{"compound": "Os5W3V4", "space_group": "#123", "method": "DFT-r2SCAN", "ΔE_f [eV per atom]": -0.15}
{"compound": "Co4MnTiSi2", "space_group": "#123", "method": "DFT-PBE", "total magnetic moment per atom [μB/atom]": 0.88}
{"compound": "Ti2Ni2Sn", "space_group": "P4/mbm", "method": "DFT-r2SCAN", "K_0 [GPa]": 157}
{"compound": "Co2MgS4", "space_group": "#166", "method": "DFT-r2SCAN", "cell volume per atom [A^3/atom]": 18.7}
{"compound": "Fe2TaLiH6", "space_group": "#225", "method": "DFT-r2SCAN", "ΔE_f [eV per atom]": -0.01}
{"compound": "ULi4O5", "space_group": "#87", "method": "DFT-r2SCAN", "density [g/cm^3]": 5.78, "energy above the convex hull of competing phases [meV per atom]": -21, "cohesion energy [eV per atom]": 5.31}
{"compound": "GaPtI7", "space_group": "#2", "method": "r²SCAN+D4", "calculated lowest direct bandgap [eV]": 0.96}
{"compound": "RbSCN", "space_group": "#8", "method": "DFT-r2SCAN", "cell volume per atom [A^3/atom]": 24.6}
{"compound": "Cu3Zr2Hf2", "space_group": "#191", "method": "DFT-r2SCAN", "cell volume per atom [A^3/atom]": 17.4}
{"compound": "CdMgTe2", "space_group": "#122", "method": "DFT-PBE", "density [g/cm^3]": 4.61, "energy above the convex hull of competing phases [meV per atom]": 3, "cohesion energy [eV per atom]": 2.44}
{"compound": "CdMnOF2", "space_group": "I212121", "method": "DFT-r2SCAN", "ΔE_f [eV per atom]": -2.20}
{"compound": "ZnKP", "space_group": "#198", "method": "DFT-r2SCAN", "cell volume per atom [A^3/atom]": 23.8, "measured": "ZnKP (P63/mmc): volume 24.48 Å³/atom (diffraction)"}